{"compound": "Ga₂Al₅Sb₇", "space_group": "R3m", "method": "vdW-DF2", "mean electron mass [m_e]": 0.04}
{"compound": "Lu₂TaNbO₈", "space_group": "P2", "method": "GGA-PBEsol", "volume [Å³/atom]": 12}
{"compound": "HfTaAg", "space_group": "P4/nmm", "method": "PET-OMAD-S (machine-learned potential)", "volume [Å³/atom]": 18}
{"compound": "MnCo₂Ni", "space_group": "P4/mmm", "method": "DFT-LDA", "remark": "not the ground state; doubtful", "calculated band gap [eV]": 0.0}
{"compound": "RbK₄CuAs₂", "space_group": "R-3m", "method": "r2SCAN0", "calculated band gap [eV]": 2.2}
{"compound": "alpha-Sr₂CrO₄", "method": "PET-OMat-S (machine-learned potential)", "volume [Å³/atom]": 13, "lab value": "Sr2CrO4 (Pna21): volume = 14.80 Å³/atom (diffraction)"}
{"compound": "V₂MoTiN₄", "space_group": "P-6m2", "system": "on the lattice of V2MoCrN4", "method": "r²SCAN", "mean distance to the nearest neighbour [Å]": 2.058, "mean distance from the Ti site to its 6 nearest neighbours [Å]": 2.103}
{"compound": "Pd₉AuSn₂", "space_group": "P4/mmm", "method": "HSE", "remark": "without LO-TO splitting", "top optical phonon [cm-1]": 202}
{"compound": "BaCa₂Zn₂CdIn", "space_group": "R3m", "method": "r²SCAN", "energy of formation [eV/atom]": -0.3}
{"compound": "TaAu₂", "space_group": "Immm", "method": "GGA-PBEsol", "bulk modulus [GPa]": 215}
{"compound": "VNb₂Si₂C₅", "space_group": "P3m1", "method": "GGA-PBEsol", "energy of formation [eV/atom]": 0.1}
{"compound": "NaLi₂AcBi₂", "space_group": "P-3m1", "system": "on the lattice of NaLi2AcSb2", "method": "B1WC", "calculated smallest direct gap [eV]": 1.470}